[GGA-PBEsol] zinc cyanamide in R3̄m: V/N = 10 Å³/atom; vs experiment: ZnCN2 (I-42d): volume = 13.16 Å³/atom (293 K, diffraction)
[PET-OMAD-S+D3(BJ) (machine-learned potential)] SrNaN in I4mm: V/N = 16 Å³/atom
[r²SCAN] Ga₅PAsSb₃ in R3m: V/N = 26 Å³/atom
[PBEsol+D3] SrMgZn₄ in P6/mmm: V/N = 19 Å³/atom
[HSE12] Li₅AgCu₄ in Cmmm, under uniaxial strain of -1.5% in the [100] direction: V/N = 14 Å³/atom
[SevenNet-0 (machine-learned potential)] Ti10PbSi in C2/m (remark: doubtful: it relaxed to a cell whose proportions differ from the given one's by over 8%): V/N = 17 Å³/atom
[PET-OMat-S (machine-learned potential)] copper zinc tin sulfide in I4̄: V/N = 20 Å³/atom; vs experiment: volume = 20.02 Å³/atom (293 K, diffraction)
[optPBE-vdW] Mg₂Ag₂Ga₂Se₃S₃ in P1: V/N = 24 Å³/atom
[GGA-PBEsol] Zr6PtPd in Pm-3: V/N = 20 Å³/atom
[r²SCAN] Sr₃Cr₂O₆ in I4/mmm: V/N = 14 Å³/atom
[PET-OMat-S (machine-learned potential)] vacancy-ordered double perovskite cesium hexabromotellurate: V/N = 41 Å³/atom; vs experiment: volume = 35.71 Å³/atom (diffraction)
[r2SCAN+SOC] Cu₄TiTe₄ in I4̄2m: V/N = 24 Å³/atom
[PBEsol+D3(BJ)] SnBr₂I₂ in C2/c: V/N = 36 Å³/atom
[r²SCAN] 27R-silicon carbide in R3m, under biaxial strain of +1.6% in the (0001) plane: V/N = 11 Å³/atom; vs experiment: unstrained SiC (27-layer polytype, R3m): volume = 10.34 Å³/atom (diffraction)
[LDA] NaAg₂BiCl₆ in R3: V/N = 24 Å³/atom
[r²SCAN] GeSi₈C in R3m: V/N = 18 Å³/atom